Compound	Symmetry	System	Functional	Remark	Result	experimental value
F1 Sb1 Sr2	P4/mmm, tetragonal	-	PBEsol	-	shear modulus (Hill average) 28.61 GPa; Young's modulus (Hill average) 69.73 GPa; elastic constant C11 82.34 GPa; elastic constant C12 35.15 GPa; elastic constant C13 14.23 GPa; elastic constant C33 81.85 GPa	-
Cu2 Mg1 O4	Fd-3m, cubic	-	r2SCAN	doubtful: it includes the strain energy of another functional's geometry	energy relative to the I41/a structure 2.67 meV/atom	-
LiPdGa2	Fm-3m	at 5 GPa	r2SCAN	-	lattice constant a 6.017 Å; density 7.710 g/cm³; mean distance to the nearest neighbour 2.605 Å	LiPdGa2 (Fm-3m) at ambient pressure: a = 6.055 Å (diffraction)
Ag2 In2 Sn1	Cm, monoclinic	+2% biaxial strain in the (100) plane	PBEsol	-	volume 21.5 Å³ per atom	-
Cd1 Se2 Sn1	P4/mmm, tetragonal	on the lattice of SnGeSe2	AM05	-	calculated band gap 0.00 eV	-
FeMnNi	Fmm2	-	PET-OMat-S (machine-learned potential)	-	shear modulus (Hill average) 67.53 GPa; Young's modulus (Hill average) 165.9 GPa	FeMnNi (alloy, Fm-3m): shear modulus = 76.1 GPa (293 K)
body-centered cubic elemental magnesium	-	-	PBE	-	density of states within about 0.2 eV of the Fermi level 0.436 states/eV per atom; mean Fermi velocity 11.39 10⁵ m/s; elastic constant C11 34.08 GPa; elastic constant C12 36.38 GPa; elastic constant C44 30.64 GPa	-
S5 Se3 Sn4	Cm, monoclinic	-1% biaxial strain in the (001) plane	PBEsol	-	calculated band gap 0.43 eV	unstrained SnS1.25Se0.75 (alloy, P-3m1): optical gap = 1.71 eV (300 K, piezoreflectance)